Calculated properties

Within DFT (PBEsol), ZnSiPAs (Cc) is found to have an atomic volume of 20 Å^3/atom. Within DFT (PBE), CaZn₂As₂ (P-3m1) is found to have an atomic volume of 21 Å^3/atom. Measurements on CaZn2As2 (P-3m1) find a volume of 21.03 Å³/atom (diffraction). Within DFT (PBEsol), Sn₃SiGe₅C₉ (P31m) is found to have an atomic volume of 13 Å^3/atom. Within SevenNet-0 (machine-learned potential), Ag₂SnTe₃ (Imm2) is found to have an atomic volume of 35 Å^3/atom. Within PET-OMat-S (machine-learned potential), Fe₃Ge (Pm-3m) is found to have an atomic volume of 12 Å^3/atom. As measured, Fe3Ge (P63/mmc) has a volume of 12.21 Å³/atom (diffraction). LaIn₃ (Pm-3m) was studied in SevenNet-l3i5 (machine-learned potential), where its atomic volume equals 28 Å^3/atom. Within DFT (PBEsol), fcc lithium is found to have an atomic volume of 20 Å^3/atom. In experiments on it, the volume is 21.35 Å³/atom (diffraction). Within MACE-MPA-0 (machine-learned potential), Si₂CGe (Cm) (remark: doubtful: it relaxed to a cell whose proportions differ from the given one's by over 8%) is found to have an atomic volume of 15 Å^3/atom.